{"compound": "CaSnF6", "space_group": "P-31c", "method": "HSE06", "theoretical lowest direct bandgap [eV]": 8.07}
{"compound": "sodium hexafluoroscandate (Na3ScF6)", "space_group": "Ia-3", "method": "HSE06", "theoretical lowest direct bandgap [eV]": 8.99}
{"compound": "Bi3AsO6", "space_group": "C2/c", "method": "HSE06", "theoretical lowest direct bandgap [eV]": 3.03}
{"compound": "Zn4Ga6O12S", "space_group": "I-43m", "method": "HSE06", "theoretical lowest direct bandgap [eV]": 4.02, "theoretical band gap with SOC [eV]": 4.01}
{"compound": "RbAgCuVS4", "space_group": "Ama2", "method": "HSE06", "theoretical lowest direct bandgap [eV]": 2.07, "theoretical band gap with SOC [eV]": 2.07}
{"compound": "NaSrAlH2F4", "space_group": "P321", "method": "HSE06", "theoretical lowest direct bandgap [eV]": 4.80, "theoretical band gap with SOC [eV]": 4.80}
{"compound": "AlMoS3", "space_group": "R-3", "method": "HSE06", "theoretical lowest direct bandgap [eV]": 1.41, "theoretical band gap with SOC [eV]": 0.81}
{"compound": "Al2WO6", "space_group": "P42/mnm", "method": "HSEsol", "theoretical lowest direct bandgap [eV]": 3.10, "theoretical band gap with SOC [eV]": 3.09, "density [g/cc]": 6.54, "energy above the convex hull of competing phases [meV/atom]": 23}
{"compound": "magnesium telluride (MgTe)", "space_group": "P42/mnm", "method": "HSE06", "theoretical lowest direct bandgap [eV]": 3.28, "theoretical band gap with SOC [eV]": 3.04, "expt.": "MgTe (F-43m): band gap = 3.6 eV; MgTe (phase not stated): band gap = 3.49 eV"}
{"compound": "MoB6O12", "space_group": "R-3", "method": "HSE06", "theoretical lowest direct bandgap [eV]": 4.10, "theoretical band gap with SOC [eV]": 3.92}
{"compound": "Sr3PtHf2O9", "space_group": "P21/c", "method": "HSE06", "theoretical lowest direct bandgap [eV]": 3.77}
{"compound": "Cs3Ga2AlTe6", "space_group": "C2/c", "method": "HSE06", "theoretical lowest direct bandgap [eV]": 2.52}
{"compound": "Tl2OsO6", "space_group": "P42/mnm", "method": "PBE0", "theoretical lowest direct bandgap [eV]": 1.98, "density [g/cc]": 9.74, "energy above the convex hull of competing phases [meV/atom]": 73}
{"compound": "Ba4Fe6O12Se", "space_group": "I-43m", "method": "r2SCAN+U+rVV10", "theoretical lowest direct bandgap [eV]": 2.69}
{"compound": "ordered SnSe0.5S0.5", "space_group": "Pmc21", "method": "HSE06", "theoretical lowest direct bandgap [eV]": 1.38, "theoretical band gap with SOC [eV]": 0.86}
{"compound": "Ba2ZnO3", "space_group": "Immm", "method": "HSE06", "theoretical lowest direct bandgap [eV]": 2.14, "theoretical band gap with SOC [eV]": 2.14}